Calculated properties

When KScSnO4 [Pm, No. 6] is calculated with DFT-r2SCAN, the calculated minimum direct band gap is 3.68 eV.
We ran constrained RPA (on r2SCAN's bands without spin) on Ti2SeBr4 [C2/m] (bands: r2scan) and found that its U_cRPA (frontier d bands) is 3.2 eV, its on-site exchange interaction J of the frontier d bands in the constrained random-phase approximation is 0.35 eV, its frontier d-band interaction-to-bandwidth ratio U/W (cRPA) is 0.82 and its energy needed to transfer an electron from one ion to another, normalized by its orbitals' broadening from hopping is 1.42.
We ran DFT-r2SCAN on rock salt CoO [Fm-3m, No. 225] and found that its maximum local magnetic moment is 2.51 Bohr magnetons, its magnetic polarization J is 0.00 T and its min(E_non-FM) − EFM is -123 meV per magnetic atom. In experiments on it, the ordered moment is 3.8 μB (NaCl type, for Co, extrapolated to 0 K).
We ran DFT-r2SCAN on Cr2S [Fm-3m, No. 225] and found that its mass density is 4.75 g cm⁻³, its atomisation energy per atom is 3.54 eV per atom and its electronic density of states at the Fermi level N(EF) is 0.106 per eV per atom.
We ran DFT-HSE06 on NaZnP [P-6m2] and found that its mean atomic volume is 21.1 A^3/atom.
When Rh2PtAl2 [P4/mmm, No. 123] is calculated with DFT-r2SCAN (remark: the magnetic order is undecided), the net magnetization is 0.10 μB per atom.
We ran DFT-r2SCAN on SrPt2Ge2 [I4/mmm, No. 139] and found that its mean atomic volume is 20.1 A^3/atom.
We ran DFT-PBE on Pb2FeOsO6 [I4mm, No. 107] and found that its mass density is 9.30 g cm⁻³, its energy relative to competing phases is 45 meV per atom and its atomisation energy per atom is 4.88 eV per atom.
When GdLuAu2 [Fm-3m] is calculated with DFT-r2SCAN, the maximum local magnetic moment is 7.12 Bohr magnetons, the magnetic polarization J is 0.00 T, the absolute value of the spin polarization at EF is 0.0 % and the min(E_non-FM) − EFM is -17 meV per magnetic atom.
When delafossite AgCrO2 is calculated with r2SCAN+U, the mass density is 6.66 g cm⁻³. As measured, it has a density of 6850 kg/m³, or 6.85 g/cm³.
When Li2CoBr4 [Cmmm] is calculated with r2SCAN+rVV10, the mass density is 4.19 g cm⁻³, the energy relative to competing phases is 9 meV per atom and the atomisation energy per atom is 3.27 eV per atom.
When Li5Mn4O10 [C2] is calculated with r2SCAN+U, the mass density is 4.07 g cm⁻³ and the energy relative to competing phases is 63 meV per atom.
We ran r2SCAN+U on SrCrTeO6 [Cc, No. 9] and found that its E_form is -2.09 eV per atom.
We ran DFT-PBE on Bi4Si3O12 [I-43m, No. 217] and found that its mean atomic volume is 13.8 A^3/atom. In experiments on Bi4Si3O12 (I-43d), the volume is 14.28 Å³/atom (diffraction).
When Cs3P11 [R32, No. 155] is calculated with DFT-HSE06, the calculated energy band gap is 2.69 eV.
We ran DFT-r2SCAN on Hf2Ti3S2 [C2/m, No. 12] (remark: the magnetic order is undecided) and found that its net magnetization is 0.11 μB per atom.